Y₃LuN₄ (Cmmm, #65) by r2SCAN meta-GGA → net magnetic moment 0.0 μB per atom
HfZn2Al (P4/mmm) by r2SCAN meta-GGA → volume 16 Å³ per atom
MgAg₂GeSe₄ (I4̄, #82) by HSE06 hybrid DFT → calculated least direct gap 1.58 eV
double perovskite MoNiBa₂O₆ by r2SCAN+rVV10 → shear modulus 80 GPa, Young's modulus 204 GPa
Zr₃HfBN₃ (Pm3̄m, #221) by r2SCAN meta-GGA → net magnetic moment 0.0 μB per atom
Ni₃Fe₄ (P1̄, #2) by r2SCAN meta-GGA → density 8.41 g/cm³, energy above competing phases 30 meV/atom, cohesive energy 4.71 eV/atom, states at Fermi level 0.69 per eV per atom
Nb5Rh (C2/m) by r2SCAN, from the optical spectrum → plasma energy of the free electrons 4.99 eV
TiTaN (P4/nmm) by GGA-PBEsol → formation energy -1.2 eV per atom
CoMn₃Si (P2₁3, #198) by r2SCAN meta-GGA → formation energy -0.3 eV per atom
Sc₃As₂Se (Immm, #71) by r2SCAN meta-GGA → calculated band gap 0.0 eV
FeSi-type RuSi (P213) by HSE06 with spin-orbit coupling where it matters, over all directions → mean electron effective mass 1.66 electron masses
TiBi₂O₅ (Cmc2₁, #36) by HSE06 hybrid DFT → calculated band gap 3.9 eV
Ti3TcRh2 (P-3m1) by r2SCAN meta-GGA → bulk modulus 213 GPa
GaMn₂C MAX phase (P6₃/mmc, #194) by r2SCAN meta-GGA → formation energy -0.2 eV per atom
AlRh₃Zr₃ (Cmcm, #63) by anisotropic Eliashberg theory in r2SCAN → superconducting temperature by anisotropic Eliashberg theory in r2SCAN 2.5 K
Al₄Mo₂Zr (I4/mmm, #139) by r2SCAN meta-GGA → density 5.65 g/cm³, energy above competing phases 33 meV/atom, states at Fermi level 0.46 per eV per atom
ZnMg₄S₅ (R3m, #160) by r2SCAN+rVV10 → net magnetic moment 0.0 μB per atom
chalcopyrite SnZnP₂ (I4̄2d, #122) by HSE06 hybrid DFT → lattice thermal conductivity in its best direction at 300 K by the Boltzmann equation in HSE06 38.86 W/(m K), rise in the lattice thermal conductivity in HSE06 at 300 K with one isotope of each element 12.7 %
spinel Cr₂HgO₄ by r2SCAN+U → calculated band gap 1.1 eV
MnNiSi2 (P21) by r2SCAN meta-GGA → net magnetic moment 0.0 μB per atom
1T''-NbTe₂ by r2SCAN+rVV10, at 300 K with vibrations → volume at 300 K with vibrations by r2SCAN 27.00 Å³ per atom [experiment: volume 26.20 Å³/atom (diffraction)]
GaY₃S₆(0001) slab (R3, #146) by r2SCAN meta-GGA (remark: perhaps lowered by a distortion) → surface energy 0.2 J/m²
Al₈Mn₄Ce (I4/mmm, #139) by r2SCAN meta-GGA → largest atomic moment 2.89 μB, magnetisation 0.00 T, size of the spin polarisation at Fermi level 0.00 %
Li8SrAl4 (I4/mmm) by r2SCAN meta-GGA → bulk modulus 30 GPa